Computed values

| Crystal | Symmetry | Case | Functional | Remark | Result | observed |
|---|---|---|---|---|---|---|
| Pd2Ni5 (100) | #12 | 8.0 Å thin film | LDA | - | workfunction 4.75 eV | - |
| HfTaNbC3 | #107 | - | r2SCAN | - | cell parameter a 3.200 Å; lattice parameter c 13.55 Å | - |
| NbWTe4 | Cm | sheet, 2 layers | PBE+D3(BJ) | - | workfunction 4.95 eV | - |
| In3P2As | #119 | - | PET-OMAD-S (machine-learned potential) | - | shear modulus (VRH average) 29.10 GPa; E_VRH 75.41 GPa; stiffness matrix element C11 107.6 GPa; stiffness matrix element C12 28.36 GPa; stiffness matrix element C13 48.96 GPa; stiffness matrix element C33 85.55 GPa | - |
| LiCoF4 | #14 | - | PBE+U | not the ground state | largest local magnetic moment (spin contribution) 3.261 μB | ordered moment 3.62 μB (for Co, 2 K, neutron powder diffraction) |
| ordered Cs0.25Rb0.75F | #221 | - | PBEsol | - | polycrystalline shear wave velocity 1.782 km s⁻¹; θD from the mean sound velocity 207.3 K | - |
| CoPd (10-10) | #166 | 4.6 Å thin film | PBEsol | - | total magnetic moment per atom 1.13 μ_B/atom | - |
| Pb2HfTiO6 | Pmm2 | neutral O vacancy (next to 1 Hf and 1 Ti), 40-atom cell, from the pure elements | SevenNet-0 (machine-learned potential) | - | formation enthalpy 5.09 eV | - |
| MoGeSi (010) | #43 | 4.4 Å thin film | r2SCAN | - | density of states within about 0.2 eV of the Fermi energy 0.714 states/eV per atom | - |
| ordered In0.5Ga0.5Sb | #115 | neutral antimony monovacancy (next to 4 In), 24-atom cell, chemical potentials of the pure elements | RPBE | doubtful: it includes the strain energy of another functional's geometry | formation enthalpy 1.56 eV | - |
| MgZn2Se3 | #156 | neutral zinc-on-magnesium antisite defect, supercell of 24 atoms | HSE06 | - | calculated largest energy gap near the Fermi level 2.564 eV; calculated electronic gap between occupied and empty levels 2.564 eV | - |
| Hf2ZrC3 (001) | #71 | 9.9 Å thin film | PBE | - | nearest-neighbor distance averaged over all atoms 2.232 Å; film thickness (nucleus to nucleus) 8.109 Å; smallest interatomic separation 2.175 Å | - |